- ScPd7 [#225]: r2SCAN meta-GGA density 10.72 g/cm³, energy above competing phases 13 meV/atom, cohesive energy 4.54 eV/atom, states at Fermi level 0.90 per eV per atom
- Mg3(BO3)(OH)2F [#11]: derived from the RPA on the volume (on r²SCAN's orbitals) density by the RPA 2.846 g/cm³
- TiTaMo [#12]: r2SCAN meta-GGA formation energy -0.13 eV/atom
- MgZn3S4 [#215]: HSE06 hybrid DFT calculated least direct gap 3.57 eV; vs measured: Zn0.75Mg0.25S (alloy, P63mc): band gap 3.95 eV (film, 300 K, optical transmission)
- defect chalcopyrite magnesium gallium selenide: HSE06 hybrid DFT calculated least direct gap 2.91 eV, calculated band gap with spin-orbit coupling 2.77 eV; vs measured: band gap 2.96 eV (defect chalcopyrite-like, tetragonal, powder, 300 K, UV-Vis-NIR diffuse reflectance)
- Li9Ni4Sn11 [#65]: r2SCAN meta-GGA calculated band gap 0.00 eV
- Zr2Ni2Sn [P4/mbm]: r2SCAN meta-GGA volume 17.1 Å³/atom; vs measured: volume 17.05 Å³/atom (diffraction)
- Tl4SeI2 (112) [#64]: r²SCAN+rVV10 (remark: perhaps lowered by a distortion) surface energy 0.17 J/m2
- CoZn [P4/mmm]: r2SCAN meta-GGA net magnetic moment 0.00 μB/atom
- MgCu4Sn [F-43m]: r2SCAN meta-GGA bulk modulus 116 GPa
- monoclinic copper germanium sulfide (001): r2SCAN meta-GGA (remark: may be polar) surface energy 0.40 J/m2
- RhSbAs [#14]: r²SCANh calculated least direct gap 0.87 eV, density 8.51 g/cm³; vs measured: band gap 0.4 eV (ceramic, 300 to 500 K, approximate thermal gap, sintered sample, resistivity vs temperature), density 8.55 g/cm³ (arsenopyrite, 298 K)
- AgZn2AlS4 [#82]: HSE06 hybrid DFT calculated least direct gap 2.96 eV
- TiTaSi (010) [#70]: r2SCAN meta-GGA work function 3.91 eV
- Nb4AlC3 MAX phase: PBEsol+DMFT at 600 K with a fixed double counting, paramagnetic paramagnet's gap by DMFT 0.0 eV, mass enhancement by DMFT 1.07, electronic heat capacity coefficient γ by DMFT, per formula unit 5.9 mJ/(mol K²), instantaneous local moment by DMFT 1.695 μB, lasting local moment by DMFT 0.00 μB; vs measured: band gap 0 eV (Ti4AlN3 type, metallic, no gap)
- K2SO4 [Pnma]: r2SCAN meta-GGA net magnetic moment 0.00 μB/atom